Compound	Space group	Case	Method	Result	measured
Ba4In2O6(O2)	P4/mmm	-	r2SCAN+rVV10	formation energy -2.38 eV per atom	-
Cu3AsTe4	I-42m, #121	-	r2SCAN+rVV10	free path beyond which half of the heat is carried at 300 K by the Boltzmann equation in r2SCAN 78.6 nm; share of the heat-carrying phonons' scattering that is by four-phonon collisions at 300 K by the Boltzmann equation in r2SCAN 16.1 %	-
Sn(SeO4)2	C2/c, #15	-	DD-RSH-CAM with spin-orbit coupling	calculated excess of the least direct gap over the band gap by DD-RSH-CAM 0.00 eV	-
Pt3Au	R-3m, #166	-	G₀W₀@r2SCAN	lifetime of electrons at 2 eV by G0W0 6.2 fs; inelastic mean free path of electrons at 2 eV by G0W0 8.5 nm; inelastic mean free path of electrons at 5 eV by G0W0 2.7 nm; lifetime of holes at 2 eV by G0W0 2.5 fs; inelastic mean free path of holes at 2 eV by G0W0 1.1 nm	-
cubic spinel ZnIn2O4	-	-	r2SCAN+rVV10	shear modulus 64 GPa; Young's modulus 169 GPa	-
Cu3AsSe2S2 (110)	Pmn2_1, #31	-	r2SCAN	surface energy 0.24 J/m²	-
TiGeO4	Cmmm	temperature: 300	HSE06	lattice thermal conductivity along c at 300 K by the Boltzmann equation in HSE06 26.81 W/(m K)	-
Ag2In2SeS3	C2, #5	-	r2SCAN	lattice thermal conductivity in its best direction at 300 K by the Boltzmann equation in r2SCAN 0.98 W/(m K)	-
InSn2Sb	I-42d, #122	-	r2SCAN+rVV10	formation energy 0.01 eV per atom	-
Ti3Ru4Si (11-23)	R-3m, #166	-	r2SCAN	surface energy 3.00 J/m²	-
TiMoN2 (10-12)	P6_3/mmc, #194	-	r2SCAN	surface energy 2.31 J/m²	-
Mg4W2O9	C2/c	-	r2SCAN+U	formation energy -2.62 eV per atom	-
Gd2O2Se	P-3m1, #164	-	r2SCAN	volume 18.0 Å³ per atom	volume = 17.81 Å³/atom (diffraction)
KCu4Se3	P4/mmm, #123	-	PBEsol	shear modulus 17 GPa; Young's modulus 45 GPa	shear modulus = 13 GPa (polycrystal, from ultrasonic sound velocities)
ScZr2In	I4/mmm, #139	-	r2SCAN	largest atomic moment 0.26 μB; magnetisation 0.00 T; size of the spin polarisation at Fermi level 0.00 %; lead of parallel spins over the best other order -14 meV per magnetic atom	-
CdZn2O3	Cc, #9	-	AMSET without the carriers' screening of phonons (r2SCAN's bands fitted to HSE06's, with spin-orbit coupling)	mobility of electrons at 600 K by AMSET 72 cm²/(V s); peak power factor with electrons at 600 K by AMSET 3.4 μW/(cm K²); Seebeck coefficient with 10¹⁹ electrons per cm³ at 600 K by AMSET -186 μV/K; peak figure of merit with electrons at 600 K for an assumed lattice 0.17; mobility of electrons at 600 K by AMSET along the second-best axis 71 cm²/(V s); rate at which polar phonons scatter electrons in the pure crystal at 600 K 89.7 per ps	-
InIrO4	P2/c, #13	double counting: following, bands: r2scan, kelvin: 600	r2SCAN+DMFT at 600 K, paramagnetic, with an assumed rate for phonons	resistivity at 600 K by DMFT 184 μΩ cm	-
BaPd2S3	P21/m	-	r2SCAN+rVV10	formation energy -1.04 eV per atom	-
K2Zn3SnP4	C222, #21	-	r2SCAN+rVV10	magnetic moment 0.00 μB per atom	-
Zn3Al2SeS5	R3	-	r2SCAN+rVV10	formation energy -1.06 eV per atom	-
Cu2MoO5	C2/m, #12	-	r2SCAN	formation energy -1.40 eV per atom	-
Mg2CdZnSe4	I-42m, #121	-	r2SCANh	volume 25.9 Å³ per atom	-
RbSr2BiO5	P21/c	-	r2SCAN+rVV10	strength of the strongest infrared line 526 km/mol per formula unit; strength per volume of all the infrared lines 29.73 km/mol per Å³; share of the strongest infrared line in the strength of all 11 %; highest vibration at Γ, without the longitudinal shift 572 cm⁻¹	-
KB6 (211)	Pm-3m, #221	-	r2SCAN	surface energy 1.61 J/m²	-